DFT results

r2SCAN+rVV10 gives As1 B1 Ga1 P1 (space group R3m) (+0.75% uniaxial strain along [1-100]) a minimum optical phonon frequency ω$_{min}$ at the Γ point (imaginary modes negative) of 98.87 cm^-1.
PBE predicts that MgTa2O6 (space group P42/mnm) (-1.6% uniaxial strain along [001]) (remark: doubtful: the k-points may have missed a band edge, or a crossing of bands) has an effective mass of electrons of 1.31 m₀.
SevenNet-0 (machine-learned potential) predicts that C1 Ge1 O4 (space group C2) has a formation enthalpy of -1.30 eV atom⁻¹.
PBE predicts that Au1 Cu3 Sn4 (space group P2/m) (at 3 GPa) has a cell parameter a of 5.162 Å, a lattice parameter b of 4.210 Å, a lattice constant c of 7.279 Å, a theoretical density of 9.053 g/cm³, a mean nearest-neighbour distance of 2.632 Å and a shortest center-to-vertex distance in the Sn coordination polyhedron of 2.652 Å.
LDA gives Be2 Cd1 Ge2 (space group P4/nmm) (remark: doubtful) an electronic density of states near the Fermi level (within about 0.2 eV) of 0.173 states/eV per atom.
PBE gives NbV3O8 (space group Pmmm) (remark: doubtful: it includes the strain energy of another functional's geometry) a formation enthalpy of -2.47 eV atom⁻¹.
PBEsol predicts that Au1 Cu2 In1 (space group F$\bar{4}$3m) (remark: without LO-TO splitting) has a top zone-centre optical mode of 167 cm^-1.
PBEsol gives O1 Zn1 (space group F$\bar{4}$3m) (+3.6% shear strain between [001] and [110]) a minimum optical phonon frequency ω$_{min}$ at the Γ point (imaginary modes negative) of 382.7 cm^-1.
PBE gives Ca2 H1 P1 (space group P3m1) a formation enthalpy of -0.83 eV atom⁻¹.
HSE06 gives Ge2 Te5 V2 (space group P$\bar{3}$m1) a magnetic moment of 0.45 Bohr magnetons per atom.
MACE-MPA-0 (machine-learned potential) gives Sr1 Tl1 (space group Pm$\bar{3}$m) a mean atomic volume of 34.9 Å³ per atom. As measured, it has a volume of 32.58 Å³/atom (diffraction).
PBE gives As1 Nb5 P5 Ta1 (space group Cm) (+2.25% shear strain between [001] and [010]) an electronic density of states near the Fermi level (within about 0.4 eV) of 0.262 states/eV per atom.
PBEsol gives CdSnP2 (space group P3m1) (+1.5% uniaxial strain along [11-20]) an electronic density of states near the Fermi level (within about 0.2 eV) of 0.167 states/eV per atom, an average Fermi velocity of 2.896 10⁵ m/s, a strain-induced change in total energy of 0.795 meV atom⁻¹ and a uniaxial stress (tension positive) of 0.757 GPa.
rev-vdW-DF2 predicts that B1 In1 N2 (space group P$\bar{6}$m2) has a minimum optical phonon frequency ω$_{min}$ at the Γ point (imaginary modes negative) of -279.6 cm^-1.
PBEsol gives Al2 Co1 Ni2 Ti1 (space group P3m1) (+3% biaxial strain in the (0001) plane) an electronic density of states near the Fermi level (within about 0.2 eV) of 0.829 states/eV per atom, a strain-induced change in total energy of 25.28 meV atom⁻¹ and a direction-averaged in-plane stress σ$_{ip}$ (positive for tension) of 10.58 GPa.
LDA predicts that BePbF4 (space group Pnma) (at 2 GPa) has a calculated E$_g$ of 4.99 eV.
GW (G0W0@PBE) gives C5 Ge1 (space group P3m1) (+1.2% biaxial strain in the (0001) plane) a calculated E$_g$ of 1.99 eV.
PBE predicts that NiAs-type SnCu (space group P6$_3$/mmc) (-4.5% uniaxial strain along [0001]) has a minimum optical phonon frequency ω$_{min}$ at the Γ point (imaginary modes negative) of 108.5 cm^-1.
r2SCAN+D3(BJ) gives MgGeN2 (space group P3m1) (-0.8% uniaxial strain along [0001]) a strain-induced change in total energy of 0.697 meV atom⁻¹ and a uniaxial stress (tension positive) of -2.169 GPa.
MACE-MPA-0 (machine-learned potential) gives CdZnSSe (space group P3m1) a formation enthalpy of -0.65 eV atom⁻¹.
HSE06+D3(BJ) predicts that Bi1 Ge2 Li1 O6 (space group P4/mmm) has a calculated E$_g$ of 2.19 eV.
PBEsol gives delta-TiN a density of states at the Fermi energy of 0.411 states/eV per atom and an average Fermi velocity of 7.297 10⁵ m/s.
PBEsol predicts that Co2 Fe1 Ni4 Pd1 (space group P$\bar{4}$m2) has a theoretical density of 9.606 g/cm³, a mean nearest-neighbour distance of 2.470 Å, a cell parameter a of 3.557 Å, a lattice constant c of 7.034 Å and a mean distance between the palladium site and the 12 closest atoms of 2.537 Å.
PET-OMAD-S (machine-learned potential) gives SiSeI2 (space group C2/m) (remark: doubtful: it includes the strain energy of another functional's geometry) a formation enthalpy of -0.06 eV atom⁻¹.
PW91 predicts that Br6 Pb1 Rb2 Sr1 (space group P2$_1$/c) (remark: doubtful: it includes the strain energy of another functional's geometry) has a formation enthalpy of -1.77 eV atom⁻¹.
PBE predicts that α-WP$_2$ has an electronic density of states near the Fermi level (within about 0.2 eV) of 0.310 states/eV per atom.
r²SCAN predicts that MgCu2-type Ni$_2$Y has an electronic density of states near the Fermi level (within about 0.2 eV) of 0.489 states/eV per atom, a modulus of rigidity (Hill average) of 49.27 GPa, a Young's modulus E in the Hill approximation of 131.0 GPa, an elastic constant C$_{11}$ of 177.4 GPa, an elastic constant C$_{12}$ of 103.2 GPa and an elastic constant C$_{44}$ of 59.56 GPa.
PW91 gives AgCuN (space group P-6m2) (remark: doubtful: it includes the strain energy of another functional's geometry) a relative total energy (P63/mmc phase taken as zero) of -179.7 meV atom⁻¹.
PBEsol gives Al1 O4 Ta1 (space group Cmc2$_1$) (+0.75% biaxial strain in the (001) plane) (remark: doubtful) a direction-averaged hole mass m$_h$ (harmonic mean) of 1.215 m₀.
HSE06@PBE gives ordered K$_{0.5}$Na$_{0.5}$Pt$_2$Se$_{1.5}$S$_{1.5}$ (space group Cm) (+1.6% biaxial strain in the (001) plane) a calculated smallest valence-to-conduction band gap at the same k-point of 1.627 eV.
LDA gives Mg4SnGeSi2O12 (space group P1) (-1% biaxial strain in the (100) plane) a calculated smallest valence-to-conduction band gap at the same k-point of 2.923 eV.
GLLB-SC gives rutile SnO$_2$ (space group P4$_2$/mnm) a calculated smallest valence-to-conduction band gap at the same k-point of 3.022 eV. Measurements on it find a band gap of 3.5 eV (rutile).